Q: What does RPBE give for gallium mononitride?
A: The average volume per atom is 12.0 Å³/atom.
Experiment gives GaN (P63mc) a volume of 11.52 Å³/atom (diffraction).

Q: What does LDA give for D024 ZrPd3?
A: The average volume per atom is 15.2 Å³/atom.
When it is measured, the volume is 15.74 Å³/atom (diffraction).